Computed values

With r2SCAN0, we obtain for monoclinic ordered MgGeP$_{1.5}$As$_{0.5}$ (space group Pm) a volume of 22.5 Å³ per atom.

Calculations on Ag4Pt3 (space group Imm2) with r²SCAN (remark: doubtful: it includes the strain energy of another functional's geometry) yield an energy of formation of 0.01 eV per atom.

Calculations on monoclinic WZnO$_4$ with PET-MAD-S 1.6+D3(BJ) (machine-learned potential) yield a volume of 10.8 Å³ per atom. As measured, it has a volume of 11.03 Å³/atom (diffraction).

Calculations on trigonal In$_4$Ga$_2$As$_3$Sb$_3$ (space group P3m1) with r²SCAN yield an energy of formation of -0.25 eV per atom.

With GGA-PBEsol, we obtain for tetragonal MnCu$_5$Sb (manganese copper antimonide) (space group P4/mmm) a density of states within about 0.2 eV of the Fermi level of 0.466 states/eV per atom, a spin polarisation near the Fermi level of -23.07 %, a largest spin moment on one atom of 3.540 μB, a magnetocrystalline anisotropy per volume (positive for an easy axis) of 0.142 MJ/m³ and an orbital moment of the most magnetic element of 0.006 μB.

With r²SCAN, we obtain for rhombohedral Co$_2$Pt$_2$Ni$_3$ intermetallic (space group R$\bar{3}$m) an energy of formation of 0.02 eV per atom.

Calculations on hexagonal ordered LuTe$_{0.5}$S$_{0.5}$ (space group P6$_3$/mmc) with DFT-LDA yield an energy of formation of -1.71 eV per atom.

Calculations on TaNi7 (space group I4/mmm) with EAM (force field) yield an elastic constant C44 of 117.3 GPa, a Poisson's ratio (Hill average) of 0.304, a longitudinal speed of sound in a polycrystal of 5.399 km/s, a transverse speed of sound in a polycrystal of 2.865 km/s and an elastic Debye temperature of 423.5 K.

With r2SCAN+D3(BJ), we obtain for rhombohedral HfSHCl (space group R3m) an energy of formation of -1.57 eV per atom.

Calculations on tetragonal FeNi$_6$Zn intermetallic (space group P4/mmm) with WC (remark: doubtful: it includes the strain energy of another functional's geometry) yield an energy of formation of -0.12 eV per atom.

With rSCAN, we obtain for tetragonal V$_2$CrMo intermetallic (space group P4/mmm) (on the lattice of V2CrMn) a net moment of 0.00 μB per atom.

With GGA-PBEsol, we obtain for orthorhombic MgCoSn$_2$ intermetallic (space group Cmcm) a volume of 18.8 Å³ per atom.